DFT results

- Cd₅Hg₂STe₆ in No. 8, (001)-plane biaxial strain: +2.4%: Stillinger-Weber (force field) volume 33.3 Å³/atom
- cubic iron(II,III) oxide: r2SCAN volume 10.4 Å³/atom; vs experiment: volume 10.57 Å³/atom (diffraction)